Co1 Ru1 (001) [Cmcm, No. 63], thickness t = 9.8 Å | DFT (PBEsol) | total magnetic moment per atom 0.5 μB/atom
Hg1 Se1 Te3 Zn3 [Cm, No. 8] | DFT (r2SCAN) | ρ 6.211 g/cm3 | avg. NN distance rNN 2.593 Å | lattice parameter a 16.08 Å | b 4.306 Å | lattice constant c 7.484 Å | lattice angle β of the conventional cell 117.6 degrees
Ir2 O8 Ti1 W1 (010) [Immm, No. 71], thickness t = 9.7 Å | DFT (PBE) | DOS within ~0.2 eV of EF 0.700 states/eV per atom
Al1 B1 N2 [P-4m2, No. 115], C on the N site (CN), site fraction 1/16 | DFT (PBEsol) | total spin moment ms of the cell 1 μB | largest local spin magnetic moment μ_spin 0.294 μB
orthorhombic GeS [Pnma], sheet, 3 layers | DFT (LDA) | calculated bandgap 1.3 eV [experiment: GeS (Pnma): band gap 1.6 eV (nanostructure, 60 layers, absorption edge)]
N3 Nb3 P1 Ta1 [Pm, No. 6], O on the N site (ON) (site 2 of 3), site fraction 1/12 | DFT (PBEsol) | DOS within ~0.4 eV of EF 0.158 states/eV per atom
Mo2 Nb1 Ta1 W2 [Amm2, No. 38] | DFT (LDA) | DOS within ~0.2 eV of EF 0.481 states/eV per atom
RbCaF3 [Pm-3m], neutral Rb vacancy, 40-atom cell | DFT (PBEsol) | total spin moment ms of the cell 0.997 μB
Co6 Mo1 Ti1 [P-6m2, No. 187], neutral Ti antisite on the Co site (TiCo) (site 2 of 2), 24 atoms per supercell, pure elements as reference | SevenNet-l3i5 (machine-learned potential) | energy of formation -0.2 eV
C2 Ta1 Ti1 (11-20) [R-3m, No. 166], thickness t = 4.6 Å | DFT (PBE) | DOS within ~0.2 eV of EF 0.514 states/eV per atom
Co1 Cu1 V1 (100) [I4mm, No. 107], thickness t = 7.5 Å | DFT (PBE) | surface energy 2.5 J/m^2
As1 In2 Sb1 (11-20) [P3m1, No. 156], thickness t = 6.8 Å | DFT (LDA) | VBM depth below vacuum 5.2 eV
C1 Si6 Sn1 [P-42m, No. 111], neutral C vacancy (VC), 32 atoms per supercell, pure elements as reference | PBE+rVV10L (remark: doubtful: it includes the strain energy of another functional's geometry) | energy of formation 0.4 eV
Ba1 Bi1 Cl8 La1 [C2, No. 5] | PBE0@PBE | calculated bandgap 5.2 eV
O2 Zr1, thin film exposing the (010) face, ≈8 Å thick, Zr → Sn substitution at the outermost Zr sites | revPBE | electron affinity 4.0 eV
Nb1 S3 Se1 Ta1 [P3m1, No. 156], Al on the Nb site (AlNb), site fraction 1/4 | r²SCAN+rVV10 | DOS within ~0.4 eV of EF 0.493 states/eV per atom